First-principles data

Within r2SCAN+D3(BJ), monoclinic AuAgBr5 (C2/m, no. 12) (under biaxial strain of +1.6% in the (100) plane) is found to have a lattice constant a of 11.85 Å, a lattice constant b of 5.228 Å, a lattice constant c of 7.905 Å, a density of 5.151 g/cm³, a mean distance to the nearest neighbour of 2.494 Å and a shortest distance from Au to its first shell of neighbours of 2.444 Å.

Within r2SCAN+D3(BJ), triclinic C15H30InN3O3S3 (P-1, no. 2) (at 1.5 GPa) is found to have a lattice constant a of 9.305 Å, a lattice constant b of 9.231 Å, a lattice constant c of 12.78 Å, a density of 1.751 g/cm³, a mean distance to the nearest neighbour of 1.178 Å and a shortest distance from O to its first shell of neighbours of 1.263 Å. Measurements on C15H30InN3O3S3 (P-1) find a = 9.588, b = 9.74, c = 13.79 Å (single crystal, 203 K, single-crystal X-ray diffraction, on the paper's own axes).

orthorhombic NiMnSb2O8 (Cmmm, no. 65) was studied in r2SCAN, where its lattice constant a equals 6.367 Å, its lattice constant b equals 6.524 Å, its lattice constant c equals 6.154 Å, its density equals 6.302 g/cm³ and its mean distance to the nearest neighbour equals 1.939 Å.

orthorhombic Y2ScIrGa3Sn2 (Amm2, no. 38) was studied in r2SCAN, where its lattice constant a equals 4.251 Å, its lattice constant b equals 12.19 Å, its lattice constant c equals 7.303 Å, its density equals 7.559 g/cm³ and its mean distance to the nearest neighbour equals 2.747 Å.

orthorhombic Pb2Sn4CdHgTe8 (Fmmm, no. 69) was studied in r2SCAN, where its lattice constant a equals 8.951 Å, its lattice constant b equals 12.76 Å, its lattice constant c equals 17.88 Å, its density equals 7.232 g/cm³ and its mean distance to the nearest neighbour equals 3.114 Å.

monoclinic Ga3Al5PAs7 (Pm, no. 6) ([001] axis strained uniaxially by -0.8%) was studied in HSE06, where its lattice constant a equals 6.929 Å, its lattice constant b equals 4.001 Å, its lattice constant c equals 13.14 Å, its density equals 4.162 g/cm³, its mean distance to the nearest neighbour equals 2.428 Å and its shortest distance from P to its first shell of neighbours equals 2.371 Å.

monoclinic Ba3Cu6SiGe2 (C2/m, no. 12) was studied in r2SCAN, where its lattice constant a equals 7.309 Å, its lattice constant b equals 12.66 Å, its lattice constant c equals 6.151 Å, its density equals 6.147 g/cm³, its mean distance to the nearest neighbour equals 2.620 Å and its β of the conventional cell equals 113.4 °.

tetragonal Zr5Te4 (I4/m, no. 87) (under biaxial strain of +0.8% in the (001) plane) was studied in r2SCAN, where its lattice constant a equals 10.95 Å, its lattice constant c equals 3.857 Å, its density equals 6.945 g/cm³, its mean distance to the nearest neighbour equals 2.955 Å, its shortest distance from Te to its first shell of neighbours equals 2.936 Å and its longest distance from Te to its first shell of neighbours equals 3.107 Å. As measured, unstrained Zr5Te4 (I4/m) has a = 10.766, c = 3.842 Å (293 K, diffraction).

Within r2SCAN, monoclinic FeCo3Pt (P2_1/m, no. 11) (at 8 GPa) is found to have a lattice constant a of 5.683 Å, a lattice constant b of 3.594 Å, a lattice constant c of 5.715 Å, a density of 12.17 g/cm³, a mean distance to the nearest neighbour of 2.440 Å and a shortest distance from Co to its first shell of neighbours of 2.412 Å.

Lu6Se5 (C2/m) (-1.6% biaxial strain in the (001) plane) was studied in r2SCAN, where its lattice constant a equals 6.697 Å, its lattice constant b equals 11.59 Å, its lattice constant c equals 6.888 Å, its density equals 9.524 g/cm³, its mean distance to the nearest neighbour equals 2.768 Å and its shortest distance from Lu to its first shell of neighbours equals 2.760 Å.

Within r2SCAN, simple hexagonal Si (initial structure: P6/mmm) is found to have a lattice constant a of 2.651 Å, a lattice constant c of 2.459 Å, a density of 3.116 g/cm³, a mean distance to the nearest neighbour of 2.459 Å and a shortest distance from Si to another atom of 2.459 Å. When Si (Fd-3m) is measured, the density is 2.3 g/cm³ (bulk).

cubic IrPd3 (Pm-3m, no. 221) was studied in r2SCAN, where its lattice constant a equals 3.890 Å, its density equals 14.43 g/cm³ and its mean distance to the nearest neighbour equals 2.751 Å.

Within HSE06, tetragonal AgAl3Bi2Se2 (P-4m2, no. 115) (at 2 GPa) is found to have a lattice constant a of 4.240 Å, a lattice constant c of 12.15 Å, a density of 5.812 g/cm³, a mean distance to the nearest neighbour of 2.565 Å, a shortest distance from Al to its first shell of neighbours of 2.470 Å and a longest distance from Al to its first shell of neighbours of 2.671 Å.

orthorhombic C4H3F2N (Pbca, no. 61) (at 1 GPa) was studied in r2SCAN+D3(BJ), where its lattice constant a equals 5.388 Å, its lattice constant b equals 10.81 Å, its density equals 1.827 g/cm³ and its mean distance to the nearest neighbour equals 1.168 Å. In the lab, C4H3F2N (Pbca) shows a = 5.551, b = 11.017, c = 13.597 Å (120 K, diffraction, on the paper's own axes).

tetragonal Cs5CoSeO2 (P4/mmm, no. 123) was studied in PBEsol, where its lattice constant a equals 5.807 Å, its lattice constant c equals 9.267 Å, its density equals 4.434 g/cm³ and its mean distance to the nearest neighbour equals 2.626 Å.

fcc Ar (Fm-3m, no. 225) (under biaxial strain of +1.6% in the (111) plane) was studied in HSE06+D3, where its lattice constant a equals 5.589 Å, its density equals 1.520 g/cm³, its mean distance to the nearest neighbour equals 3.924 Å, its shortest distance from Ar to its first shell of neighbours equals 3.924 Å, its longest distance from Ar to its first shell of neighbours equals 3.981 Å and its strain normal to the (111) plane equals -0.588 %. Experiment gives unstrained Ar (fcc, Fm-3m) a = 5.31 Å (lower-temperature entry of two). Experiment gives unstrained Ar (solid, Fm-3m) a density of 1.65 g/cm³ (frozen solid).

Within PBEsol, SrFe2Se4 (I4/m) is found to have a lattice constant a of 7.562 Å, a lattice constant c of 5.186 Å, a density of 5.770 g/cm³, a mean distance to the nearest neighbour of 2.380 Å, a shortest distance from Se to its first shell of neighbours of 2.237 Å and a longest distance from Se to its first shell of neighbours of 2.237 Å.

monoclinic BaTi2O5 (C2/m, no. 12) (at 8 GPa) was studied in r2SCAN, where its lattice constant a equals 16.73 Å, its lattice constant b equals 3.861 Å, its lattice constant c equals 9.231 Å, its density equals 5.372 g/cm³, its mean distance to the nearest neighbour equals 1.959 Å and its shortest distance from O to its first shell of neighbours equals 1.723 Å. Measurements on BaTi2O5 (monoclinic, C2) at ambient pressure find a density of 5.2 g/cm³ (single crystal).

Within HSE06, PdGeS (Pca21) (-0.75% biaxial strain in the (010) plane) is found to have a lattice constant a of 5.832 Å, a lattice constant b of 5.965 Å, a lattice constant c of 5.797 Å, a density of 6.953 g/cm³, a mean distance to the nearest neighbour of 2.338 Å and a shortest distance from Ge to its first shell of neighbours of 2.286 Å.

dry ice (CO2) (at 2 GPa) was studied in HSE06+D3, where its lattice constant a equals 5.377 Å, its density equals 1.880 g/cm³, its mean distance to the nearest neighbour equals 1.160 Å, its shortest distance from O to its first shell of neighbours equals 1.160 Å, its longest distance from O to its first shell of neighbours equals 1.160 Å and its change in volume equals -14.40 %. Experiment gives CO2 (cP12, Pa-3) at ambient pressure a = 5.57 Å. Experiment gives CO2 (solid, Pa-3) at ambient pressure a density of 1530 kg/m³ (194 K).

GeF4 (I-43m) (at 2 GPa) was studied in r2SCAN+D3(BJ), where its lattice constant a equals 5.102 Å, its density equals 3.717 g/cm³ and its mean distance to the nearest neighbour equals 1.698 Å. Measurements on GeF4 (phase not stated) at ambient pressure find a density of 3.148 g/cm³ (78 K).

Within PBEsol, orthorhombic MnB4 (Immm, no. 71) is found to have a lattice constant a of 2.935 Å, a lattice constant b of 4.592 Å, a lattice constant c of 5.351 Å, a density of 4.521 g/cm³, a mean distance to the nearest neighbour of 1.774 Å and a shortest distance from Mn to its first shell of neighbours of 2.048 Å. When MnB4 (monoclinic) is measured, the density is 4.45 g/cm³ (theoretical density from lattice).

Within PBEsol, orthorhombic FeCoSi (Pnma, no. 62) (remark: doubtful: the run may have ended in a false, metastable or unconverged electronic or spin state) is found to have a lattice constant a of 4.800 Å, a lattice constant b of 3.718 Å, a lattice constant c of 7.034 Å, a density of 7.559 g/cm³, a mean distance to the nearest neighbour of 2.308 Å and a shortest distance from Si to its first shell of neighbours of 2.283 Å. Measurements on it find a = 4.942, b = 3.776, c = 7.172 Å (powder, Guinier X-ray diffraction, on the paper's own axes).

Within r2SCAN, monoclinic CrRu2Ir6 (C2/m, no. 12) is found to have a lattice constant a of 14.05 Å, a lattice constant b of 2.707 Å, a lattice constant c of 6.717 Å, a density of 18.84 g/cm³, a mean distance to the nearest neighbour of 2.633 Å and a β of the conventional cell of 103.8 °.